Within DFT-r2SCAN, Zr5NiPb3 (P63/mcm) is found to have an E<sub>f</sub> of -0.42 eV/atom. Within DFT-r2SCAN, NaMgF3 (Pm-3m) is found to have a calculated band gap E<sub>g</sub> of 7.07 eV. strontium gold germanide (SrAu<sub>3</sub>Ge) (No. 99) was studied in r2SCAN with spin-orbit coupling, where its mean spin-splitting energy ⟨ΔE⟩ at E<sub>F</sub> (r²SCAN) equals 164 meV. Within DFT-r2SCAN, CaMg6ZrB4 (P3m1) is found to have a ρ<sub>calc</sub> of 2.62 g/cm^3, an energy above the lowest-energy combination of other phases of 99 meV atom⁻¹, a crystal binding energy relative to isolated atoms of 3.85 eV/atom and a N(E<sub>F</sub>) of 0.31 per eV per atom. aluminium tetraoxycarbide (No. 8) was studied in r2SCAN, with polar phonons by Feynman's polaron, where its electron large-polaron effective mass equals 0.475 m₀. Within a relaxation time of 10 fs in r2SCAN with spin-orbit coupling, SrBeAsH (No. 156) (temperature: 600, doping: 20) is found to have a maximum n-type power factor at 600 K (τ = 10 fs) of 41.3 μW/(cm K²) and a (S²σ)_max for hole doping (CRTA, τ = 10 fs, T = 600 K) of 13.7 μW/(cm K²). Within G0W0 with spin-orbit coupling, brannerite-type magnesium metavanadate is found to have a calculated band gap E<sub>g</sub> of 4.34 eV. Within DFT-r2SCAN, intermetallic ZnGa<sub>3</sub> (No. 221) is found to have a cell volume per atom of 16.9 Å3/atom. Na<sub>8</sub>OF<sub>3</sub> (No. 166) was studied in r2SCAN+rVV10, where its total magnetic moment per atom equals 0.00 μ_B/atom. K<sub>2</sub>HgSiS<sub>4</sub> (No. 82) (gap: HSE06, wavelength: 1064, thickness: 500) was studied in an independent-particle absorption spectrum (PBE, shifted to HSE06's gap), where its ν<sub>d</sub> equals 10.2. Experimentally, ZrB2 (P6/mmm) has a volume of 10.18 Å³/atom (diffraction). Within a learned potential, at 300 K with vibrations, on a structure that the potential relaxed and DFT didn't, AlB2-type zirconium boride is found to have a V(300 K) from an ML potential including phonons of 10.23 Å3/atom. Within r2SCAN+rVV10, Bi<sub>2</sub>ThB<sub>2</sub>O<sub>8</sub> (No. 166) is found to have a lowest optical phonon frequency at Γ of -116 cm^-1 and a highest zone-centre vibrational frequency including the LO shift of 1099 cm^-1. Within r2SCAN+D4, HgTaO3 (P-31m) is found to have a cell volume per atom of 18.2 Å3/atom. Within r2SCAN+rVV10, TiO(SeO<sub>4</sub>) (No. 62) is found to have a ρ<sub>calc</sub> of 3.82 g/cm^3, an energy above the lowest-energy combination of other phases of 43 meV atom⁻¹ and a crystal binding energy relative to isolated atoms of 4.89 eV/atom. Within DFT-r2SCAN, calcium indium germanide (Ca<sub>4</sub>In<sub>3</sub>Ge<sub>4</sub>) (No. 12) is found to have a spectral width of the hyperbolic region of 0.00 eV, a C* of 3, a lightness L* of 78, an a* (CIE 1976 L*a*b*) of 1, a colour coordinate b* of -3 and a minimum principal-axis plasma energy ħω_p,min of 2.37 eV. intermetallic Nb<sub>2</sub>PdAl<sub>3</sub> (No. 194) was studied in r2SCAN+rVV10, where its cell volume per atom equals 15.5 Å3/atom. Within HSE06+D3, BaSnSb<sub>2</sub>Te<sub>5</sub> (No. 156) is found to have a total magnetic moment per atom of 0.00 μ_B/atom. Within DFT-r2SCAN, potassium lanthanum sulfide (KLaS<sub>4</sub>) (No. 125) is found to have a calculated band gap E<sub>g</sub> of 1.69 eV. intermetallic Rh<sub>2</sub>Cd<sub>5</sub> (No. 55) was studied in DFT-r2SCAN, where its E<sub>f</sub> equals -0.20 eV/atom. Mo2AlSi3 (P4mm) was studied in DFT-r2SCAN, where its room-temperature resistivity equals 34.6 μΩ cm. Within DFT-HSE06, BaSi<sub>2</sub>B<sub>2</sub>O<sub>8</sub> (No. 150) is found to have a calculated smallest direct band-gap energy E<sub>g</sub>,dir of 7.20 eV. Within DFT-r2SCAN, CdSnSiS<sub>4</sub> (No. 82) is found to have a r2SCAN electronic dielectric constant of 8.13. LiTaS3 (R3c) was studied in DD-r2SCANH with spin-orbit coupling, where its energy by which the lowest direct gap exceeds the band gap with the DD-r2SCANH functional equals 0.18 eV. silver antimony disulfide (No. 15) was studied in DFT-r2SCAN, where its m<sub>e</sub>* equals 0.36 m₀. Within DFT-r2SCAN, brannerite-type cadmium metavanadate (gap: HSE06, wavelength: 589, thickness: 500) is found to have a calculated Kane energy E<sub>P</sub> of the lowest direct interband transition of 0.17 eV. Within r2SCAN+rVV10, 2H-cadmium diiodide (No. 164) is found to have a m*<sub>DOS</sub>,e of 1.90 m₀, a lightest principal electron mass of 0.43 m₀, a maximum directional electron effective mass of 1.03 m₀, an energy separation to the next conduction band at the CBM of 2.76 eV, a valence-band DOS effective mass of 5.05 m₀ and a minimum eigenvalue of the hole effective-mass tensor of 0.69 m₀. Within r2SCAN+rVV10, lithium samarium sulfide (LiSmS<sub>2</sub>) (No. 166) is found to have a cell volume per atom of 21.2 Å3/atom. Ba2Au3Ge5 (Ibam) was studied in a learned potential, quasi-harmonic to first order, on a structure that the potential relaxed and DFT didn't, where its α<sub>L</sub> (directional avg., 300 K, ML potential) equals 16.6 ppm/K, its average Grüneisen parameter at 300 K from a machine-learning potential equals 2.09, its MLIP-predicted isochoric thermal pressure coefficient at 300 K equals 3.81 MPa/K, its a-axis CTE at 300 K (MLIP) equals 12.8 ppm/K, its linear thermal expansion coefficient along the b axis at 300 K from a machine-learned potential equals 19.4 ppm/K and its axial thermal expansivity (1/c)(dc/dT) at 300 K from an ML potential equals 17.5 ppm/K. Within DFT-r2SCAN, ThIn (Pbcm) is found to have an E<sub>f</sub> of -0.36 eV/atom. Within DFT-HSE06, sodium titanium oxide (Na<sub>2</sub>TiO<sub>3</sub>) (No. 2) is found to have a calculated band gap E<sub>g</sub> of 5.05 eV. francium lanthanum oxide (FrLaO<sub>2</sub>) (No. 33) was studied in DFT-HSE06, where its electronic dielectric constant equals 3.10, its frequency of the lowest-lying optical mode equals 32 cm^-1 and its maximum vibrational wavenumber equals 623 cm^-1. Within r2SCAN+rVV10, Sr<sub>3</sub>Cd<sub>6</sub>Sb<sub>4</sub>P<sub>2</sub> (No. 12) is found to have a m<sub>e</sub>* of 0.17 m₀.